DFT results

According to DFT-r2SCAN, monoclinic Ba3Au4In2 (C2/m, no. 12) (-0.8% axial strain in the [010] direction) has a volume per atom of 29.5 Å³/atom. According to PET-OMat-S+D3(BJ) (machine-learned potential), orthorhombic ErSBr (Pmmn, no. 59) has a volume per atom of 28.2 Å³/atom. Experimentally, BaAg2SnSe4 (I222) has a volume of 27.81 Å³/atom (298 K, diffraction). According to DFT-r2SCAN, BaAg2SnSe4 (I-42m) has a volume per atom of 28.3 Å³/atom. Measurements on unstrained AgGaO2 (Pna21) find a volume of 13.59 Å³/atom (293 K, diffraction). According to PET-OMat-S (machine-learned potential), beta-AgGaO2 (+1% (100) biaxial strain) has a volume per atom of 14.3 Å³/atom. According to DFT-PBEsol, tetragonal Co6PtPd (P4/mmm, no. 123) (+3.6% axial strain in the [110] direction) has a volume per atom of 11.8 Å³/atom. According to DFT-r2SCAN, tetragonal MnIrCoAl (P4/nmm, no. 129) (+0.8% axial strain in the [001] direction) has a volume per atom of 12.9 Å³/atom. At the DFT-r2SCAN level, tetragonal Cu2CoGeSe4 (I-42m, no. 121) (remark: not the ground state) shows a volume per atom of 21.3 Å³/atom. At the SevenNet-l3i5 (machine-learned potential) level, hexagonal CdAg3 (P63/mmc, no. 194) shows a volume per atom of 18.7 Å³/atom. According to DFT-PBEsol, trigonal ZnMg2S3 (P3m1, no. 156) has a volume per atom of 21.4 Å³/atom. According to rVV10, orthorhombic Cr2OSeBr2 (Pmmn, no. 59) (at 1 gigapascals) has a volume per atom of 20.4 Å³/atom. According to SevenNet-l3i5 (machine-learned potential), tetragonal Ir6SnGe (P4/nbm, no. 125) has a volume per atom of 15.3 Å³/atom. When SrPbF6 (P42/mmc) is measured, the volume is 15.20 Å³/atom (diffraction). According to DFT-PBEsol, rhombohedral SrPbF6 (R-3, no. 148) has a volume per atom of 13.5 Å³/atom.